DFT results

Compound & Symmetry & System & observed & Theory & Remark & Computed bandgap [eV] \\
\hline
rhombohedral Pa$_{3}$O$_{6}$Cl & R$\bar{3}$m, #166 & - & - & PBE & - & 0.00 \\
pyrochlore-type WO$_{3}$ & - & - & WO3 (monoclinic, P21/c): band gap = 2.8 eV & HSE06 & - & 3.90 \\
monoclinic BaGa$_{2}$SiTe$_{6}$ & C2/c, #15 & - & - & HSE06 & - & 0.77 \\
L21 YPd$_{2}$In & - & - & - & PBE & - & 0.00 \\
orthorhombic Cs$_{3}$Cu$_{2}$I$_{5}$ & Pnma, #62 & - & band gap = 3.8 eV (single crystal) & HSE06 & - & 3.85 \\
cubic ordered Cs$_{0.25}$Rb$_{0.75}$F & Pm$\bar{3}$m, #221 & - & - & HSE06 & - & 7.11 \\
rhombohedral Tl$_{2}$TiTeO$_{6}$ & R3, #146 & - & - & HSE06 & - & 2.12 \\
NaBH3 & P63mc & - & - & r²SCAN & - & 5.30 \\
monoclinic Li$_{3}$TcO$_{5}$ & P2$_{1}$/m, #11 & - & - & HSE06 & - & 2.94 \\
orthorhombic Hf$_{2}$ON$_{2}$ & Iba2, #45 & - & - & r²SCAN & - & 2.50 \\
trigonal WSeS & P$\bar{3}$m1, #164 & - & WSeS (P3m1): optical gap = 1.84 eV (film, 1 layer, photoluminescence band centre) & HSE06 & - & 1.41 \\
chalcopyrite CuAlTe$_{2}$ & - & - & band gap = 2.18 eV (single crystal, 80 K, absorption edge from transmission and reflection) & HSE06 & - & 2.20 \\
orthorhombic Zn$_{3}$AsI$_{3}$ & Amm2, #38 & start: r²SCAN & - & GW (G0W0 from r2SCAN) & - & 2.64 \\
rhombohedral Ca$_{7}$V$_{4}$O$_{17}$ & R$\bar{3}$m, #166 & - & - & r²SCAN & - & 3.59 \\
ZnPoO3 & R3c & - & - & HSE06 & - & 4.33 \\
ZrSiTe & I4/mmm & - & - & r2SCAN+rVV10 & - & 0.00 \\
monoclinic Pb$_{7}$PtI$_{16}$ & C2/m, #12 & non-spin-polarized & - & rev-vdW-DF2 & - & 1.29 \\
rhombohedral PdAl & - & - & - & r²SCAN & - & 0.00 \\
orthorhombic YAgS$_{2}$ & Pnma, #62 & - & - & HSE06 & - & 3.18 \\
ReSiN3 & P-3m1 & - & - & HSE06 & - & 0.00 \\
rhombohedral NaTaN$_{2}$ & R$\bar{3}$m, #166 & - & - & r²SCAN & - & 1.63 \\
monoclinic WMo$_{2}$O$_{9}$ & P2$_{1}$/m, #11 & - & - & HSE06 & - & 3.02 \\
monoclinic Re$_{3}$Se$_{4}$Br & P2$_{1}$/c, #14 & - & - & HSE06 & - & 2.14 \\
rhombohedral Ba$_{2}$OTe & R$\bar{3}$m, #166 & - & Ba2OTe (P4/nmm): band gap = 2.93 eV (single crystal, optical absorption edge) & r2SCAN+rVV10 & - & 1.26 \\
pyrite-type ZnS$_{2}$ & - & - & band gap = 2.7 eV & r²SCAN & - & 1.81 \\
tetragonal Pr$_{2}$O$_{2}$Te & I4/mmm, #139 & - & optical gap = 2.6 eV (roughly, at an unstated temperature, from a diffuse-reflectance Tauc plot, on a powder) & HSE06 & 4f levels left out & 2.41 \\
orthorhombic CoB & Pnma, #62 & - & band gap = 0 eV (a metal, no gap) & r²SCAN & - & 0.00 \\
tetragonal ThSiTe & P4/nmm, #129 & - & - & r2SCAN+D4 & - & 0.00 \\
trigonal LiTm$_{2}$AsS$_{2}$ & P$\bar{3}$m1, #164 & - & - & r²SCAN & 4f levels left out & 0.79 \\
cubic Rb$_{2}$SnCl$_{6}$ & Fm$\bar{3}$m, #225 & - & optical gap = 4.42 eV (powder, diffuse reflectance) & r2SCAN+rVV10 & - & 2.92 \\
hexagonal GdOBr & P$\bar{6}$m2, #187 & - & - & r²SCAN & - & 3.48 \\
Sb2Te5O16F8 & P1 & - & - & HSE06+D3 & - & 3.52 \\